DFT results

Experimentally, SiTa2 (I4/mcm) has a resistivity of 124 μΩ cm (293 K). DFT (r2SCAN) gives SiTa2 (I4/mcm, No. 140) an intrinsic resistivity at 300 K of 35.2 μΩ cm.
DFT (PBEsol) gives Ca3NSi (Pm-3m, No. 221) an intrinsic resistivity at 300 K of 64.4 μΩ cm.
DFT (PBEsol) gives alpha′-Ag3In (-1.5% biaxial strain in the (001) plane, other dimensions held) an intrinsic resistivity at 300 K of 4.5 μΩ cm.
As measured, B2Ti (P6/mmm) has a resistivity of 6.7 μΩ cm (single crystal, 298 K, 16.5 and 90 deg orientation to growth axis). DFT (r2SCAN) gives AlB2-type B2Ti an intrinsic resistivity at 300 K of 6.9 μΩ cm.
DFT (PBEsol) gives B2TiV (P4/mmm, No. 123) an intrinsic resistivity at 300 K of 7.3 μΩ cm.
In the lab, unstrained GeHf2 (I4/mcm) shows a resistivity of 40 μΩ cm (polycrystal, 293 K, four-probe). DFT (PBEsol) gives GeHf2 (I4/mcm, No. 140) (+1.2% biaxial strain in the (001) plane) (remark: doubtful) an intrinsic resistivity at 300 K of 27.3 μΩ cm.
Measurements on unstrained B2Zr (hexagonal, P6/mmm) find a resistivity of 9.2 μΩ cm. DFT (PBEsol) gives AlB2-type B2Zr (-2.4% biaxial strain in the (11-20) plane) an intrinsic resistivity at 300 K of 4.3 μΩ cm.
DFT (PBEsol) predicts that MAX-phase CGaNb2 has an intrinsic resistivity at 300 K of 21.2 μΩ cm.
DFT (PBEsol) predicts that β-AgLi (Pm-3m, No. 221) has an intrinsic resistivity at 300 K of 7.4 μΩ cm.
DFT (PBEsol) predicts that Al2TaTi (Pmmm, No. 47) has an intrinsic resistivity at 300 K of 18.1 μΩ cm.
Measurements on Al2Cu (body-centered tetragonal, I4/mcm) find a resistivity of 8 μΩ cm. DFT (r2SCAN) gives Al2Cu (P-3m1, No. 164) an intrinsic resistivity at 300 K of 4.8 μΩ cm.
DFT (r2SCAN) predicts that WRe (Pm-3m) has an intrinsic resistivity at 300 K of 19.0 μΩ cm.
When Mo (Im-3m) is measured, the resistivity is 5.2 μΩ cm (bcc, 273 K). DFT (r2SCAN) predicts that Mo has an intrinsic resistivity at 300 K of 5.4 μΩ cm.
DFT (PBEsol) gives Mo2Ti (P-3m1, No. 164) an intrinsic resistivity at 300 K of 14.6 μΩ cm.
DFT (PBEsol) predicts that B1 SY (remark: doubtful) has an intrinsic resistivity at 300 K of 19.5 μΩ cm.
Experimentally, unstrained Pt (Fm-3m) has a resistivity of 10.6 μΩ cm (wire). DFT (PBEsol) gives Pt (-1.2% biaxial strain in the (001) plane) an intrinsic resistivity at 300 K of 7.8 μΩ cm.
In experiments on unstrained Cd (hcp, P63/mmc), the resistivity is 6.83 μΩ cm (293 K). DFT (PBEsol) gives hcp Cd (+0.75% biaxial strain in the (10-10) plane) an intrinsic resistivity at 300 K of 8.9 μΩ cm.
DFT (r2SCAN) predicts that HfNNb (P3m1, No. 156) (on the lattice of HfMoN) has an intrinsic resistivity at 300 K of 25.9 μΩ cm.
DFT (PBEsol) predicts that CuRuTa2 (I4/mmm, No. 139) has an intrinsic resistivity at 300 K of 27.5 μΩ cm.
DFT (PBEsol) gives NTaTi (P3m1, No. 156) (on the lattice of TiWN) an intrinsic resistivity at 300 K of 16.8 μΩ cm.
Experiment gives unstrained HfC (Fm-3m) a resistivity of 40 μΩ cm (ceramic). DFT (PBEsol) predicts that rock-salt HfC (Fm-3m) (+3% shear strain between [001] and [110]) has an intrinsic resistivity at 300 K of 13.3 μΩ cm.
Measurements on PTa (I41md) find a resistivity of 77.98 μΩ cm (single crystal, in the basal plane, 300 K, dc transport in a PPMS). DFT (PBEsol) predicts that PTa (P-6m2, No. 187) (remark: doubtful) has an intrinsic resistivity at 300 K of 17.8 μΩ cm.
DFT (r2SCAN) gives PdSe (P6_3/mmc, No. 194) an intrinsic resistivity at 300 K of 42.0 μΩ cm.
Experiment gives unstrained Ir (Fm-3m) a resistivity of 5.3 μΩ cm (293 K). DFT (PBEsol) gives Ir (+3.6% uniaxial strain along [001], other dimensions held) an intrinsic resistivity at 300 K of 5.4 μΩ cm.
In experiments on Ti (α hcp, P63/mmc), the resistivity is 42 μΩ cm. DFT (r2SCAN) predicts that Ti (Fm-3m, No. 225) has an intrinsic resistivity at 300 K of 39.9 μΩ cm.
Experiment gives Li (Im-3m) a resistivity of 9.28 μΩ cm (polycrystal, 293 K, handbook value). DFT (r2SCAN) predicts that Li (Fm-3m) has an intrinsic resistivity at 300 K of 8.8 μΩ cm.
In experiments on unstrained LaSi2 (tetragonal, I41/amd), the resistivity is 236 μΩ cm. DFT (PBEsol) gives α-ThSi2-type LaSi2 (I4_1/amd, No. 141) (on the lattice of SrSi2) an intrinsic resistivity at 300 K of 24.2 μΩ cm.
DFT (PBEsol) predicts that D022 Ga3Ta (-1.2% biaxial strain in the (001) plane) has an intrinsic resistivity at 300 K of 24.6 μΩ cm.
As measured, unstrained B2Y (phase not stated) has a resistivity of 39 μΩ cm (298 K, probably sintered sample). DFT (r2SCAN) predicts that B2Y (P6/mmm, No. 191) (on the lattice of ScB2) has an intrinsic resistivity at 300 K of 16.3 μΩ cm.
DFT (r2SCAN) predicts that HfN2Sc (P4/mmm, No. 123) (1 + 1 superlattice) has an intrinsic resistivity at 300 K of 10.3 μΩ cm.
DFT (PBEsol) predicts that Mo2RhPt (P4mm) (on the lattice of Ru2RhPt) has an intrinsic resistivity at 300 K of 9.5 μΩ cm.
Measurements on Os (hcp, P63/mmc) at ambient pressure find a resistivity of 9.1 μΩ cm (polycrystal, 295 K). DFT (PBEsol) gives hexagonal close-packed Os (at 6 GPa) an intrinsic resistivity at 300 K of 6.4 μΩ cm.